Q: What does SG4 give for AlNb2W3 in P2/m?
A: The density of states within about 0.4 eV of the Fermi energy is 0.707 states/eV per atom.

Q: What does HSE06 hybrid DFT give for La₅YAu₄Cd₂ in I4mm?
A: The density of states within about 0.4 eV of the Fermi energy is 0.702 states/eV per atom.

Q: What does DFT (PBEsol) give for TiNbNi8Ga2 in P-1 (remark: doubtful: the average over energy may be far from the value at the Fermi level itself, and can even change the other way)?
A: The density of states within about 0.4 eV of the Fermi energy is 0.682 states/eV per atom.

Q: What does DFT (PBEsol) give for La₃GaO in Pm3̄m?
A: The density of states within about 0.4 eV of the Fermi energy is 0.693 states/eV per atom.

Q: What does r2SCAN+SOC give for Sn2WMoSe8 in P3m1?
A: The density of states within about 0.4 eV of the Fermi energy is 0.184 states/eV per atom.

Task: estimate the DFT (PBEsol) result for Ir₃PtSn₈ in Pm3̄m (remark: doubtful).
Answer: density of states within about 0.4 eV of the Fermi energy 0.351 states/eV per atom and alloy formation enthalpy from the Fm3̄m parent compounds PtSn₂ and IrSn₂ -18.89 meV/atom

Task: estimate the DFT-LDA result for CrSe in P6₃/mmc.
Answer: density of states within about 0.4 eV of the Fermi energy 0.848 states/eV per atom, spin polarization P close to the Fermi level 15.99 % and largest on-site spin moment 2.934 μB
Experimentally, it has an ordered moment of 2.9 μB (powder, for Cr, in the basal plane, neutron diffraction).

Task: estimate the DFT (PBEsol) result for Pt₃RhCu₂Al₆ in I4mm (+2% biaxial strain in the (001) plane, other dimensions held).
Answer: density of states within about 0.4 eV of the Fermi energy 0.356 states/eV per atom, strain energy Es 11.67 meV/atom and average in-plane stress (σxx + σyy)/2 (tensile > 0) 6.603 GPa

Q: What does HSE06 hybrid DFT give for CuAgB₂Se₄ in P1̄?
A: The density of states within about 0.4 eV of the Fermi energy is 0.079 states/eV per atom.

Q: What does SCAN+rVV10 give for CaTi₂Ir₃ in P4/mmm?
A: The density of states within about 0.4 eV of the Fermi energy is 0.513 states/eV per atom.

Q: What does OFR2 give for Nb₂S in P4/nmm?
A: The density of states within about 0.4 eV of the Fermi energy is 0.580 states/eV per atom.

Task: estimate the r2SCAN meta-GGA result for BaAg2As4 in Fddd (on the lattice of BaAg2P4).
Answer: density of states within about 0.4 eV of the Fermi energy 0.079 states/eV per atom

Q: What does r2SCAN meta-GGA give for Sr₄Ag₃AuBi₄ in Cm?
A: The density of states within about 0.4 eV of the Fermi energy is 0.053 states/eV per atom and the alloy formation enthalpy from the P63mc parent compounds SrAuBi and SrAgBi is 1.779 meV/atom.

Q: What does DFT-LDA give for ordered W₀.₅Mo₀.₅Ge₂ in P4/mmm?
A: The density of states within about 0.4 eV of the Fermi energy is 0.269 states/eV per atom.

Q: What does r2SCAN+rVV10 give for FeCN2 in R-3m (on the lattice of MnCN2) (remark: doubtful: the run may have ended in a false, metastable or unconverged electronic or spin state)?
A: The density of states within about 0.4 eV of the Fermi energy is 0.490 states/eV per atom.

Q: What does r2SCAN meta-GGA give for MgHfP₂ in R3̄m?
A: The density of states within about 0.4 eV of the Fermi energy is 0.132 states/eV per atom and the highest phonon frequency at q = 0 for the cell used in the calculation is 345.3 1/cm.

Task: estimate the rVV10 result for ordered Zr₀.₇₅Ti₀.₂₅Se₂ in R3̄m (remark: doubtful).
Answer: density of states within about 0.4 eV of the Fermi energy 0.201 states/eV per atom

Q: What does optB86b-vdW give for Sc4TiVNi6 in C2/m (at 10 GPa)?
A: The density of states within about 0.4 eV of the Fermi energy is 0.863 states/eV per atom.

Q: What does DFT (PBEsol) give for HfIn₂Pt₂ in C2/m?
A: The density of states within about 0.4 eV of the Fermi energy is 0.357 states/eV per atom, the highest phonon frequency at q = 0 for the cell used in the calculation is 185.3 1/cm and the alloy formation enthalpy from the P3̄m1 parent compounds Hf₃Pt₂ and In₃Pt₂ is -100.1 meV/atom.

Task: estimate the HSEsol result for Sn₅Ge₄C₃ in Cm (remark: doubtful).
Answer: density of states within about 0.4 eV of the Fermi energy 0.227 states/eV per atom

Task: estimate the HISS result for ScNi₂In in Immm.
Answer: density of states within about 0.4 eV of the Fermi energy 0.427 states/eV per atom

Q: What does DFT (PBEsol) give for Cd₅Mn₃Se₄Te₄ in R3m (remark: not the ground state)?
A: The density of states within about 0.4 eV of the Fermi energy is 0.209 states/eV per atom, the spin polarization P close to the Fermi level is -81.43 % and the largest on-site spin moment is 4.424 μB.

Q: What does HSEsol give for TiWMo₂Si₈ in Pmmm?
A: The density of states within about 0.4 eV of the Fermi energy is 0.182 states/eV per atom.

Q: What does DFT (PBEsol) give for TiNb₂Al₉ in Fmmm (at 7.5 GPa)?
A: The density of states within about 0.4 eV of the Fermi energy is 0.274 states/eV per atom.